DFT results

At the r2SCAN+U level, Li2Mn(CO3)2(O2) in P-1 shows a calculated band gap of 1.30 eV. At the r2SCAN+rVV10 level, LiMg2BiTe in R3m shows a formation energy of -0.70 eV per atom. At the r2SCAN level, TiRu3B2 in P21/m shows a magnetic moment of 0.00 μB per atom. At the r2SCAN+U level, MnSnVO6 in P21/c shows a volume of 11.9 Å³ per atom. At the r2SCAN level, HfCo3B2 in P6/mmm shows a magnetic moment of 0.00 μB per atom. As measured, FePt (P4/mmm) has a net moment of 1.7 μB/atom. At the r2SCAN level, fct iron platinum shows a magnetic moment of 1.78 μB per atom. At the r2SCAN+U level, Nb2VO5 in Pca21 shows a calculated band gap of 0.59 eV. According to r2SCAN, Co4Be3Ga2(010) surface in P4/mmm has a surface energy of 1.31 J/m². According to r2SCAN, Os2TaIn in Fm-3m has a shear modulus of 136 GPa and a Young's modulus of 349 GPa. At the r2SCAN level, Na2NiBr4 in Pbam shows a largest altermagnetic splitting of 0.12 eV, a mean altermagnetic splitting of 0.011 eV and a lead of the best altermagnetic order over the best other of 1.0 meV per magnetic atom. According to HSE06, SrCa2In2N4 in P21/m has a density of 4.94 g/cm³. At the r2SCAN level, ScVRh2 in Fm-3m shows a volume of 15.3 Å³ per atom.